Relaxed structures from a DFT study of Mg on Si's site in SiC (F-43m)

They can include metastable forms and reference structures, such as a clean host or a free molecule. Learned potentials proposed many of the starting structures, and made any amorphous part.

A periodic cell (C36MgSi35, charge -2), relaxed in r2SCAN with forces of up to 0.13 eV/Å left:
72
Lattice="0 -4.3567 8.7134 8.7134 0 4.3567 -4.3567 8.7134 0" pbc="T T T"
Mg -0.001 0 -0.001
C -1.084 3.267 1.09
C 1.202 1.196 1.198
Si 2.185 0.025 2.18
Si 0.033 2.184 2.176
Si -2.176 4.357 2.172
Si 2.187 4.366 2.188
Si 0 6.542 2.179
C 1.094 -1.089 3.265
C -1.081 1.098 3.254
C 3.295 1.088 3.294
C 1.095 3.294 3.285
C -1.089 5.447 3.266
C 3.259 5.458 3.275
C 1.09 7.625 3.271
Si 0.002 0.01 4.336
Si 6.536 2.187 4.33
Si 4.375 0.004 4.368
Si -2.17 2.172 4.35
Si 2.187 2.186 4.355
Si 0.002 4.356 4.359
Si 4.348 4.378 4.358
Si -2.183 6.534 4.357
Si 2.173 6.537 4.389
C 3.27 -1.091 5.446
C 1.097 1.089 5.44
C -1.074 3.263 5.422
C -3.268 5.442 5.445
C 5.458 1.093 5.453
C 3.269 3.274 5.453
C 1.062 5.427 5.451
C 5.446 5.447 5.451
C 3.162 7.514 5.557
Si -0.026 -2.176 6.528
Si 2.178 -0.006 6.536
Si 6.54 -0.025 6.538
Si -0.003 2.172 6.529
Si 4.364 2.178 6.534
Si -2.182 4.326 6.531
Si 2.172 4.359 6.542
Si -0.006 6.528 6.543
Si 4.332 6.532 6.541
C -3.16 3.154 7.517
C 1.099 -1.1 7.621
C 5.421 -1.088 7.635
C -1.064 1.062 7.625
C 3.264 1.092 7.622
C 1.082 3.261 7.625
C 5.449 3.267 7.626
C -1.104 5.44 7.618
C 3.268 5.419 7.651
Si 2.184 -2.18 8.739
Si 6.526 -2.178 8.711
Si 0.012 -0.016 8.71
Si 4.358 0 8.713
Si -2.177 2.173 8.688
Si 2.179 2.18 8.72
Si 4.354 4.345 8.73
Si -0.021 4.356 8.705
C 5.415 -3.272 9.779
C 3.28 -1.06 9.804
C 7.629 -1.066 9.771
C 1.089 1.088 9.805
C 5.446 1.075 9.774
C -1.092 3.263 9.802
C 3.265 3.258 9.814
Si 4.356 -2.168 10.892
Si 6.536 0.003 10.882
Si 4.382 2.173 10.895
Si 2.172 4.383 10.891
C 7.513 -3.156 11.869
C 5.424 -1.058 11.985

A periodic cell (C36MgSi35, atomic moments summing to 1.1 μB), relaxed in r2SCAN:
72
Lattice="0 -4.3567 8.7134 8.7134 0 4.3567 -4.3567 8.7134 0" pbc="T T T"
C -1.09 3.272 1.089
C 1.231 1.229 1.216
Si 2.195 -0.01 2.199
Si -0.005 2.2 2.194
Si -2.181 4.357 2.183
Si 2.179 4.364 2.185
Si 0.008 6.534 2.187
C 1.087 -1.091 3.267
C -1.091 1.095 3.256
C 3.284 1.094 3.286
C 1.098 3.288 3.284
C -1.089 5.447 3.268
C 3.26 5.449 3.277
C 1.093 7.624 3.274
Si 0 0.012 4.341
Si 6.529 2.189 4.347
Si 4.37 -0.002 4.366
Mg 8.697 0 4.367
Si 2.183 2.185 4.362
Si 0.001 4.363 4.358
Si 4.35 4.365 4.362
Si -2.179 6.538 4.354
Si 2.173 6.53 4.387
C 3.268 -1.089 5.445
C 1.092 1.091 5.44
C 5.452 1.09 5.447
C -1.078 3.258 5.423
C -3.268 5.449 5.441
C 3.268 3.271 5.452
C 1.071 5.429 5.452
C 5.442 5.442 5.456
C 3.177 7.513 5.553
Si -0.011 -2.157 6.514
Si 4.356 -2.178 6.534
Si 2.181 0.004 6.529
Si 6.535 -0.024 6.535
Si 0.001 2.175 6.53
Si 4.361 2.179 6.534
Si -2.159 4.368 6.503
Si 2.173 4.354 6.544
Si 4.33 6.52 6.552
C -3.12 3.123 7.481
C 1.095 -1.086 7.614
C 5.423 -1.091 7.637
C -1.074 1.069 7.618
C 3.265 1.093 7.621
C 1.08 3.261 7.626
C 5.445 3.266 7.627
C -1.096 5.444 7.619
C 3.263 5.418 7.654
Si 2.198 -2.155 8.703
Si 6.527 -2.181 8.713
Si 0.011 -0.009 8.717
Si 4.353 0.001 8.704
Si -2.157 2.147 8.734
Si 2.174 2.177 8.713
Si 6.535 2.177 8.704
Si 4.353 4.346 8.724
Si -0.011 4.353 8.707
C 5.421 -3.269 9.789
C 3.281 -1.064 9.81
C 7.622 -1.064 9.772
C 1.089 1.088 9.805
C 5.449 1.083 9.79
C -1.088 3.261 9.806
C 3.261 3.26 9.81
Si 4.356 -2.173 10.893
Si 6.533 -0.002 10.885
Si 4.334 2.152 10.874
Si 2.168 4.365 10.887
C 7.525 -3.143 11.858
C 5.429 -1.068 11.98

A periodic cell (C36MgSi35, charge +2), relaxed in r2SCAN:
72
Lattice="0 -4.3567 8.7134 8.7134 0 4.3567 -4.3567 8.7134 0" pbc="T T T"
C -1.09 3.278 1.085
C 1.226 1.236 1.211
Si 2.191 -0.014 2.18
Si -0.002 2.199 2.183
Si -2.18 4.353 2.178
Si 0 6.529 2.172
C 1.089 -1.089 3.26
C -1.092 1.101 3.252
C 3.282 1.095 3.275
C 1.103 3.292 3.281
C 3.262 5.446 3.268
C -1.093 5.45 3.259
C 1.086 7.623 3.262
Si 0.003 0.009 4.338
Si -0.01 4.363 4.344
Si 2.155 6.512 4.341
Si 4.362 -0.01 4.356
Mg 8.709 0.004 4.358
Si 2.18 2.178 4.352
Si 6.521 2.199 4.359
Si 4.344 4.359 4.36
Si -2.176 6.537 4.351
C 3.27 -1.088 5.437
C 1.096 1.087 5.43
C 5.439 1.095 5.44
C -1.068 3.254 5.41
C 3.264 3.271 5.444
C -3.268 5.449 5.437
C 5.443 5.435 5.445
C 1.074 5.438 5.452
C 3.133 7.475 5.579
Si 0.005 -2.155 6.517
Si 2.185 0.001 6.522
Si 6.519 0.005 6.536
Si 0.003 2.166 6.519
Si 4.351 2.182 6.531
Si 2.174 4.348 6.529
Si -2.173 4.357 6.511
Si -0.006 6.535 6.521
Si 4.364 6.501 6.551
C -3.132 3.12 7.489
C 1.102 -1.083 7.613
C 5.417 -1.098 7.641
C -1.065 1.062 7.606
C 3.264 1.097 7.614
C 1.081 3.26 7.614
C 5.44 3.27 7.619
C -1.09 5.449 7.615
C 3.256 5.421 7.643
Si 2.199 -2.162 8.701
Si 6.531 -2.186 8.709
Si 0.016 -0.01 8.713
Si 4.347 0.011 8.696
Si -2.161 2.139 8.719
Si 2.173 2.175 8.704
Si 6.526 2.181 8.697
Si -0.009 4.342 8.694
Si 4.36 4.342 8.721
C 5.423 -3.267 9.783
C 3.29 -1.061 9.809
C 7.618 -1.065 9.768
C 1.092 1.09 9.799
C 5.455 1.091 9.788
C -1.089 3.261 9.792
C 3.26 3.261 9.798
Si 4.356 -2.181 10.888
Si 2.178 0.004 10.889
Si 6.532 -0.002 10.886
Si 4.335 2.154 10.875
Si 2.168 4.345 10.877
C 7.499 -3.129 11.849
C 5.425 -1.065 11.971

A periodic cell (C36MgSi35, charge -1, atomic moments summing to 0.6 μB), relaxed in r2SCAN with forces of up to 0.16 eV/Å left:
72
Lattice="0 -4.3567 8.7134 8.7134 0 4.3567 -4.3567 8.7134 0" pbc="T T T"
C -1.09 3.273 1.091
C 1.207 1.22 1.211
Si 2.184 0.002 2.183
Si 0.008 2.194 2.188
Si -2.181 4.362 2.177
Si 2.185 4.366 2.188
Si 0.001 6.536 2.18
C 1.091 -1.093 3.266
C -1.089 1.096 3.256
C 3.287 1.089 3.286
C 1.097 3.292 3.283
C -1.088 5.446 3.267
C 3.264 5.458 3.273
C 1.093 7.623 3.271
Si 0.004 0.011 4.337
Si 6.526 2.195 4.349
Si 4.371 -0.003 4.366
Si -2.174 2.174 4.354
Si 2.182 2.183 4.356
Si -0.001 4.355 4.36
Si 4.346 4.375 4.362
Si -2.18 6.532 4.356
Si 2.176 6.532 4.386
Mg 4.355 8.704 4.355
C 3.271 -1.092 5.446
C 1.095 1.088 5.44
C -1.074 3.263 5.423
C -3.264 5.443 5.445
C 1.069 5.428 5.45
C 5.445 5.448 5.45
C 5.451 1.091 5.451
C 3.268 3.271 5.451
C 3.164 7.523 5.558
Si -0.006 -2.163 6.517
Si 2.182 -0.001 6.532
Si 6.534 -0.025 6.543
Si -0.003 2.172 6.529
Si 4.361 2.179 6.536
Si -2.178 4.327 6.528
Si 2.173 4.356 6.541
Si -0.001 6.527 6.54
Si 4.332 6.527 6.542
C -3.164 3.165 7.519
C 1.101 -1.093 7.62
C 5.42 -1.09 7.637
C -1.067 1.062 7.623
C 3.266 1.092 7.622
C 1.084 3.259 7.626
C 5.448 3.266 7.625
C -1.098 5.44 7.62
C 3.269 5.418 7.649
Si 2.192 -2.171 8.721
Si 6.531 -2.18 8.708
Si 0.011 -0.01 8.711
Si 4.358 0 8.713
Si -2.178 2.17 8.688
Si 2.181 2.178 8.718
Si 4.357 4.345 8.728
Si -0.016 4.351 8.705
C 5.424 -3.27 9.786
C 3.281 -1.061 9.809
C 7.626 -1.067 9.771
C 1.091 1.087 9.805
C 5.445 1.074 9.777
C -1.092 3.26 9.8
C 3.27 3.256 9.812
Si 4.356 -2.172 10.892
Si 6.536 0.003 10.881
Si 4.384 2.169 10.893
Si 2.175 4.362 10.888
C 7.507 -3.13 11.859
C 5.424 -1.061 11.98

A periodic cell (C36MgSi35, charge +1, atomic moments summing to 1.7 μB), relaxed in r2SCAN:
72
Lattice="0 -4.3567 8.7134 8.7134 0 4.3567 -4.3567 8.7134 0" pbc="T T T"
C -1.087 3.27 1.09
C 1.227 1.223 1.225
Si 2.207 -0.01 2.203
Si -0.007 2.2 2.201
Si -2.177 4.356 2.184
Si 2.178 4.363 2.18
Si 0 6.529 2.178
C 1.094 -1.089 3.27
C -1.088 1.092 3.264
C 3.287 1.098 3.286
C 1.104 3.285 3.284
C -1.088 5.445 3.267
C 3.267 5.449 3.27
C 1.086 7.623 3.267
Si -2.178 2.181 4.35
Si 2.153 6.512 4.343
Si 0.006 0.007 4.352
Si 4.362 -0.002 4.365
Si 2.186 2.183 4.365
Si 6.513 2.203 4.369
Si -0.001 4.358 4.351
Si 4.351 4.363 4.364
Si -2.171 6.535 4.357
C 3.27 -1.091 5.445
C 1.095 1.087 5.44
C 5.444 1.092 5.45
C -1.071 3.256 5.423
C -3.266 5.444 5.441
C 5.448 5.444 5.449
C 3.269 3.274 5.451
C 1.079 5.437 5.455
C 3.133 7.489 5.585
Si 0.012 -2.156 6.51
Si 4.351 -2.178 6.533
Si 2.184 0.002 6.53
Si 0.008 2.173 6.529
Si 4.353 2.183 6.539
Si -2.155 4.363 6.505
Si 2.175 4.351 6.539
Si 6.508 0.012 6.56
Si 4.373 6.51 6.564
C -3.131 3.131 7.489
C 1.094 -1.09 7.62
C 5.422 -1.095 7.638
C -1.072 1.072 7.615
C 3.265 1.091 7.623
C 1.083 3.263 7.624
C 5.445 3.267 7.625
C -1.092 5.443 7.621
C 3.258 5.43 7.641
Mg 0.001 -4.354 8.714
Si 2.202 -2.158 8.701
Si 6.528 -2.179 8.712
Si 0.01 -0.005 8.716
Si 4.348 0.006 8.71
Si -2.152 2.151 8.728
Si 2.173 2.175 8.709
Si 4.359 4.348 8.718
Si -0.005 4.351 8.705
C 5.424 -3.261 9.789
C 3.28 -1.066 9.812
C 7.616 -1.073 9.781
C 1.089 1.087 9.803
C 5.45 1.086 9.79
C -1.086 3.265 9.803
C 3.261 3.264 9.8
Si 4.357 -2.17 10.895
Si 6.536 0.003 10.888
Si 4.338 2.156 10.868
Si 2.153 4.346 10.869
C 7.49 -3.136 11.847
C 5.433 -1.067 11.976

A periodic cell (C72MgSi71, charge -2), relaxed in r2SCAN:
144
Lattice="-8.7134 -6.535 6.535 -8.7134 -6.535 -6.535 8.7134 -6.535 6.535" pbc="T T T"
Si -6.536 -6.505 -4.357
C -7.625 -7.624 -3.269
C -5.422 -5.445 -3.242
Si -10.895 -8.719 -2.179
Si -6.541 -8.707 -2.185
Si -8.713 -6.535 -2.189
Si -4.35 -6.531 -2.169
C -11.984 -9.804 -1.087
C -7.621 -9.806 -1.087
C -3.291 -9.777 -1.09
C -9.799 -7.628 -1.09
C -5.455 -7.617 -1.087
C -3.259 -5.448 -1.082
Si -10.898 -10.893 0.001
Si -6.529 -10.893 -0.001
Si -2.178 -10.891 -0.03
Si -8.713 -8.717 0
Si -4.363 -8.704 -0.004
Si 0 -8.724 0
Si -6.545 -6.535 0
Si -2.169 -6.535 0
Si -4.363 -4.366 0.004
Si 0 -4.346 0
Si -2.178 -2.179 0.03
Mg 0 0 0
C -11.986 -11.98 1.09
C -7.621 -11.988 1.082
C -3.264 -11.981 1.089
C -9.805 -9.806 1.087
C -5.443 -9.804 1.087
C -1.088 -9.804 1.088
C -7.628 -7.628 1.09
C -3.259 -7.622 1.082
C 1.086 -7.625 1.093
C -5.455 -5.453 1.087
C -1.086 -5.445 1.093
C -3.291 -3.294 1.09
C 1.088 -3.266 1.088
C 1.198 -11.871 1.199
C -1.198 -1.199 1.199
Si -10.898 -13.069 2.177
Si -6.529 -13.072 2.177
Si -2.177 -13.1 2.178
Si -13.072 -10.885 2.185
Si -8.711 -10.901 2.169
Si -4.348 -10.898 2.173
Si 0.029 -10.892 2.178
Si -10.885 -8.707 2.185
Si -6.532 -8.719 2.179
Si -2.172 -8.72 2.171
Si 2.181 -8.714 2.184
Si -8.713 -6.535 2.189
Si -4.351 -6.54 2.169
Si 0 -6.535 2.181
Si -2.181 -4.356 2.184
Si 2.172 -4.35 2.172
Si -0.029 -2.178 2.178
C -7.628 -9.829 3.242
C -5.422 -7.625 3.241
C -11.984 -14.157 3.266
C -7.621 -14.157 3.264
C -3.291 -14.16 3.293
C -9.805 -11.983 3.264
C -5.443 -11.983 3.266
C -1.088 -11.982 3.265
C -11.975 -9.8 3.271
C -3.262 -9.805 3.264
C 1.086 -9.776 3.293
C -9.801 -7.624 3.269
C -1.092 -7.622 3.271
C 3.271 -7.622 3.269
C -3.271 -5.448 3.269
C 1.092 -5.448 3.271
C -1.086 -3.294 3.293
C 3.262 -3.264 3.264
Si -2.172 -10.899 4.35
Si -6.541 -15.255 4.363
Si -10.895 -15.249 4.351
Si -8.713 -13.07 4.353
Si -4.363 -13.075 4.366
Si -10.885 -10.885 4.363
Si -6.532 -10.892 4.351
Si 2.181 -10.886 4.356
Si -8.684 -8.713 4.358
Si -4.358 -8.72 4.35
Si 0.002 -8.704 4.366
Si 4.365 -8.708 4.362
Si -6.536 -6.565 4.357
Si -2.184 -6.536 4.358
Si 2.184 -6.534 4.358
Si -4.366 -4.363 4.362
Si -0.002 -4.366 4.366
Si 4.358 -4.35 4.35
C -7.515 -7.734 5.336
C -7.625 -16.339 5.447
C -9.799 -14.16 5.442
C -7.628 -11.98 5.442
C -3.258 -11.988 5.447
C 1.086 -11.977 5.445
C -9.802 -9.801 5.447
C -5.422 -9.829 5.445
C -1.092 -9.799 5.448
C 3.27 -9.801 5.448
C -3.272 -7.625 5.445
C 5.449 -7.624 5.446
C -5.449 -5.447 5.446
C 3.272 -5.445 5.445
C -5.455 -14.157 5.453
C 1.092 -7.617 5.453
C -1.092 -5.453 5.453
Si -4.35 -15.239 6.539
Si -6.545 -13.07 6.535
Si -2.169 -13.07 6.535
Si -4.35 -10.901 6.53
Si 0 -10.889 6.535
Si -6.536 -8.714 6.505
Si -2.185 -8.712 6.533
Si 2.184 -8.712 6.536
Si -4.37 -6.535 6.535
Si 0 -6.535 6.535
Si 4.37 -6.535 6.535
Si -6.536 -17.427 6.565
C -5.422 -16.312 7.625
C -3.258 -14.152 7.622
C -5.455 -11.983 7.617
C -1.086 -11.977 7.625
C -3.271 -9.802 7.622
C 1.092 -9.799 7.622
C -5.449 -7.624 7.624
C -1.092 -7.617 7.617
C 3.272 -7.625 7.625
Si -4.363 -13.066 8.704
Si -2.181 -10.886 8.714
Si 2.172 -10.899 8.72
Si -4.365 -8.708 8.708
Si -0.002 -8.704 8.704
Si 4.358 -8.72 8.72
C -3.292 -11.98 9.777
C 1.088 -11.982 9.804
C -1.086 -9.777 9.776
C 3.262 -9.806 9.805
Si -2.178 -13.04 10.892
Si -0.029 -10.892 10.892
C -1.198 -11.871 11.871

A periodic cell (C36MgSi35, net moment 2 μB), relaxed in HSE06 with forces of up to 0.11 eV/Å left:
72
Lattice="0 -4.3567 8.7134 8.7134 0 4.3567 -4.3567 8.7134 0" pbc="T T T"
C -1.091 3.273 1.087
C 1.244 1.241 1.227
Si 2.202 -0.018 2.206
Si -0.015 2.205 2.199
Si -2.182 4.356 2.183
Si 2.177 4.367 2.187
Si 0.007 6.536 2.187
C 1.086 -1.094 3.267
C -1.093 1.091 3.255
C 3.284 1.096 3.284
C 1.099 3.284 3.283
C -1.089 5.446 3.266
C 3.258 5.449 3.281
C 1.095 7.624 3.274
Si 0 0.011 4.34
Si 6.528 2.191 4.346
Si 4.372 -0.002 4.365
Mg 8.696 -0.004 4.369
Si 2.184 2.183 4.364
Si -0.002 4.359 4.356
Si 4.349 4.366 4.364
Si -2.177 6.538 4.354
Si 2.171 6.531 4.39
C 3.27 -1.089 5.444
C 1.091 1.09 5.439
C 5.454 1.089 5.447
C -1.079 3.253 5.422
C -3.269 5.448 5.438
C 1.069 5.425 5.449
C 3.267 3.271 5.453
C 5.441 5.442 5.457
C 3.18 7.515 5.556
Si -0.01 -2.152 6.507
Si 4.36 -2.177 6.532
Si 2.182 0.005 6.527
Si 6.53 -0.028 6.538
Si 0.003 2.174 6.529
Si 4.36 2.177 6.533
Si -2.154 4.371 6.496
Si 2.174 4.356 6.543
Si 4.327 6.516 6.556
C -3.114 3.122 7.474
C 1.092 -1.084 7.614
C 5.418 -1.089 7.641
C -1.077 1.072 7.616
C 3.263 1.093 7.622
C 1.081 3.261 7.624
C 5.444 3.264 7.626
C -1.093 5.444 7.617
C 3.264 5.414 7.657
Si 6.527 -2.18 8.71
Si 2.205 -2.147 8.693
Si 0.008 -0.006 8.714
Si 4.348 0.001 8.708
Si -2.157 2.145 8.738
Si 2.173 2.178 8.713
Si 6.533 2.174 8.703
Si 4.353 4.342 8.725
Si -0.006 4.355 8.706
C 5.423 -3.267 9.789
C 3.276 -1.066 9.816
C 7.62 -1.062 9.77
C 1.087 1.089 9.804
C 5.447 1.082 9.79
C -1.087 3.263 9.803
C 3.26 3.258 9.812
Si 4.36 -2.172 10.894
Si 6.533 -0.002 10.885
Si 4.331 2.148 10.874
Si 2.168 4.367 10.886
C 7.531 -3.142 11.857
C 5.429 -1.067 11.982

A periodic cell (C36MgSi35, charge -2), relaxed in HSE06 with forces of up to 0.10 eV/Å left:
72
Lattice="0 -4.3567 8.7134 8.7134 0 4.3567 -4.3567 8.7134 0" pbc="T T T"
Mg -0.001 0 -0.001
C -1.084 3.267 1.09
C 1.202 1.196 1.198
Si 2.185 0.025 2.18
Si 0.033 2.184 2.176
Si -2.176 4.357 2.172
Si 2.187 4.366 2.188
Si 0 6.542 2.179
C 1.094 -1.089 3.265
C -1.081 1.098 3.254
C 3.295 1.088 3.294
C 1.095 3.294 3.285
C -1.089 5.447 3.266
C 3.259 5.458 3.275
C 1.09 7.625 3.271
Si 0.002 0.01 4.336
Si 6.536 2.187 4.33
Si 4.375 0.004 4.368
Si -2.17 2.172 4.35
Si 2.187 2.186 4.355
Si 0.002 4.356 4.359
Si 4.348 4.378 4.358
Si -2.183 6.534 4.357
Si 2.173 6.537 4.389
C 3.27 -1.091 5.446
C 1.097 1.089 5.44
C -1.074 3.263 5.422
C -3.268 5.442 5.445
C 5.458 1.093 5.453
C 3.269 3.274 5.453
C 1.062 5.427 5.451
C 5.446 5.447 5.451
C 3.162 7.514 5.557
Si -0.026 -2.176 6.528
Si 2.178 -0.006 6.536
Si 6.54 -0.025 6.538
Si -0.003 2.172 6.529
Si 4.364 2.178 6.534
Si -2.182 4.326 6.531
Si 2.172 4.359 6.542
Si -0.006 6.528 6.543
Si 4.332 6.532 6.541
C -3.16 3.154 7.517
C 1.099 -1.1 7.621
C 5.421 -1.088 7.635
C -1.064 1.062 7.625
C 3.264 1.092 7.622
C 1.082 3.261 7.625
C 5.449 3.267 7.626
C -1.104 5.44 7.618
C 3.268 5.419 7.651
Si 2.184 -2.18 8.739
Si 6.526 -2.178 8.711
Si 0.012 -0.016 8.71
Si 4.358 0 8.713
Si -2.177 2.173 8.688
Si 2.179 2.18 8.72
Si 4.354 4.345 8.73
Si -0.021 4.356 8.705
C 5.415 -3.272 9.779
C 3.28 -1.06 9.804
C 7.629 -1.066 9.771
C 1.089 1.088 9.805
C 5.446 1.075 9.774
C -1.092 3.263 9.802
C 3.265 3.258 9.814
Si 4.356 -2.168 10.892
Si 6.536 0.003 10.882
Si 4.382 2.173 10.895
Si 2.172 4.383 10.891
C 7.513 -3.156 11.869
C 5.424 -1.058 11.985

A periodic cell (C36MgSi35, charge -1, net moment 1 μB), relaxed in HSE06:
72
Lattice="0 -4.3567 8.7134 8.7134 0 4.3567 -4.3567 8.7134 0" pbc="T T T"
C -1.096 3.272 1.084
C 1.247 1.244 1.243
Si 2.206 -0.028 2.203
Si -0.024 2.206 2.197
Si -2.186 4.362 2.174
Si 2.184 4.369 2.184
Si 0.007 6.534 2.181
C 1.088 -1.097 3.268
C -1.095 1.094 3.257
C 3.284 1.091 3.283
C 1.098 3.284 3.276
C -1.09 5.445 3.265
C 3.26 5.457 3.275
C 1.091 7.625 3.271
Si -0.002 0.009 4.338
Si 6.523 2.19 4.328
Si 4.373 -0.003 4.367
Si 2.183 2.182 4.358
Si -0.003 4.356 4.356
Si 4.345 4.374 4.356
Si -2.184 6.527 4.361
Si 2.176 6.538 4.387
C 3.267 -1.092 5.443
C 1.092 1.089 5.436
C 5.448 1.093 5.448
C -1.074 3.26 5.419
C 3.264 3.27 5.449
C -3.27 5.439 5.445
C 1.072 5.426 5.445
C 5.441 5.446 5.447
C 3.168 7.524 5.566
Si -0.027 -2.172 6.518
Si 2.179 0.001 6.528
Si 6.525 -0.026 6.54
Si -0.003 2.17 6.529
Si 4.359 2.179 6.533
Si -2.178 4.324 6.522
Si 2.172 4.354 6.542
Si -0.001 6.529 6.533
Si 4.328 6.522 6.545
C -3.151 3.163 7.527
C 1.095 -1.095 7.611
C 5.416 -1.091 7.635
C -1.065 1.057 7.621
C 3.262 1.092 7.621
C 1.081 3.26 7.624
C 5.444 3.266 7.625
C -1.096 5.436 7.61
C 3.264 5.416 7.65
Si 2.206 -2.159 8.685
Si 6.526 -2.179 8.709
Si 0.011 -0.013 8.708
Si 4.354 0.002 8.709
Si -2.173 2.162 8.687
Si 2.179 2.181 8.72
Si 6.532 2.174 8.711
Si 4.351 4.344 8.729
Si -0.013 4.354 8.706
C 5.419 -3.27 9.782
C 3.273 -1.07 9.808
C 7.625 -1.067 9.767
C 1.09 1.084 9.802
C 5.44 1.075 9.784
C -1.087 3.254 9.799
C 3.264 3.26 9.816
Si 4.359 -2.172 10.889
Si 6.534 -0.001 10.881
Si 4.38 2.175 10.896
Si 2.175 4.383 10.892
C 7.52 -3.144 11.877
C 5.418 -1.06 11.98
Mg 4.334 4.337 13.048

A periodic cell (C36MgSi35, charge +2), relaxed in HSE06:
72
Lattice="0 -4.3567 8.7134 8.7134 0 4.3567 -4.3567 8.7134 0" pbc="T T T"
Mg -0.002 0.003 0.001
C -1.092 3.281 1.083
C 1.234 1.252 1.219
Si 2.193 -0.019 2.184
Si -0.011 2.209 2.189
Si -2.181 4.356 2.179
Si -0.001 6.527 2.174
C -1.092 1.097 3.25
C 1.088 -1.091 3.259
C 3.28 1.102 3.273
C 1.106 3.292 3.283
C -1.094 5.448 3.261
C 3.265 5.447 3.268
C 1.083 7.624 3.263
Si 0.003 0.006 4.338
Si -0.012 4.361 4.346
Si 2.148 6.506 4.337
Si 4.356 -0.011 4.355
Si 2.178 2.179 4.357
Si 6.513 2.206 4.361
Si 4.344 4.36 4.362
Si -2.177 6.534 4.351
C 3.266 -1.089 5.438
C 1.094 1.083 5.428
C 5.436 1.096 5.437
C -1.067 3.246 5.412
C 3.264 3.271 5.442
C -3.269 5.444 5.439
C 5.445 5.437 5.442
C 1.074 5.434 5.455
C 3.127 7.466 5.579
Si 0.011 -2.151 6.512
Si 2.184 0.003 6.522
Si 6.513 0.007 6.535
Si 0.01 2.165 6.52
Si 4.348 2.183 6.531
Si 2.171 4.343 6.531
Si -2.167 4.362 6.509
Si -0.011 6.53 6.52
Si 4.367 6.496 6.554
C -3.121 3.107 7.483
C 1.101 -1.081 7.614
C 5.415 -1.104 7.639
C -1.063 1.062 7.603
C 3.265 1.095 7.615
C 1.083 3.257 7.618
C 5.441 3.268 7.616
C -1.087 5.444 7.623
C 3.252 5.42 7.64
Si 2.205 -2.154 8.694
Si 6.532 -2.186 8.708
Si 0.016 -0.005 8.712
Si 4.348 0.01 8.695
Si -2.151 2.134 8.722
Si 2.175 2.173 8.706
Si 6.527 2.182 8.693
Si -0.002 4.339 8.7
Si 4.361 4.343 8.716
C 5.427 -3.262 9.787
C 3.291 -1.058 9.815
C 7.616 -1.067 9.768
C 1.09 1.09 9.799
C 5.458 1.093 9.788
C -1.088 3.261 9.794
C 3.262 3.266 9.797
Si 4.358 -2.178 10.889
Si 2.176 0.009 10.89
Si 6.536 0 10.883
Si 4.329 2.152 10.87
Si 2.167 4.341 10.879
C 7.493 -3.115 11.847
C 5.425 -1.059 11.966

A periodic cell (C36MgSi35, charge +1, net moment 3 μB), relaxed in HSE06:
72
Lattice="0 -4.3567 8.7134 8.7134 0 4.3567 -4.3567 8.7134 0" pbc="T T T"
Mg 0 0.001 0
C -1.09 3.27 1.092
C 1.231 1.226 1.228
Si 2.212 -0.013 2.207
Si -0.01 2.206 2.204
Si -2.178 4.356 2.187
Si 0.002 6.527 2.175
C 1.094 -1.089 3.271
C -1.093 1.099 3.264
C 3.29 1.093 3.288
C 1.101 3.285 3.283
C -1.088 5.447 3.267
C 3.26 5.446 3.267
C 1.086 7.621 3.265
Si 0.005 0.014 4.347
Si 2.15 6.51 4.342
Si 4.368 -0.002 4.368
Si -2.181 2.184 4.357
Si 2.186 2.183 4.361
Si 6.508 2.208 4.372
Si 0 4.36 4.351
Si 4.347 4.367 4.364
Si -2.169 6.537 4.358
C 3.272 -1.088 5.446
C 1.095 1.091 5.44
C -1.071 3.26 5.424
C 3.267 3.272 5.45
C -3.265 5.447 5.442
C 5.446 1.095 5.454
C 1.079 5.436 5.454
C 5.448 5.444 5.452
C 3.13 7.487 5.588
Si 4.357 -2.175 6.532
Si 0.013 -2.149 6.505
Si 2.184 0.006 6.528
Si 0.005 2.174 6.529
Si 4.352 2.187 6.541
Si -2.153 4.365 6.503
Si 2.179 4.355 6.539
Si 6.507 0.014 6.565
Si 4.373 6.507 6.569
C -3.129 3.127 7.486
C 1.099 -1.092 7.617
C 5.424 -1.094 7.641
C -1.068 1.068 7.618
C 3.265 1.092 7.622
C 1.086 3.265 7.619
C 5.445 3.269 7.628
C -1.09 5.445 7.615
C 3.263 5.428 7.647
Si 2.208 -2.155 8.697
Si 6.53 -2.177 8.715
Si 0.012 -0.012 8.715
Si 4.348 0.006 8.71
Si -2.149 2.145 8.728
Si 2.171 2.174 8.707
Si -0.01 4.349 8.7
Si 4.359 4.346 8.726
C 5.422 -3.265 9.784
C 3.283 -1.071 9.81
C 7.619 -1.068 9.78
C 1.089 1.084 9.801
C 5.451 1.082 9.792
C -1.087 3.262 9.802
C 3.259 3.258 9.803
Si 4.358 -2.175 10.894
Si 2.177 0 10.889
Si 6.535 0.002 10.892
Si 4.336 2.149 10.867
Si 2.147 4.342 10.863
C 7.484 -3.131 11.841
C 5.428 -1.068 11.979
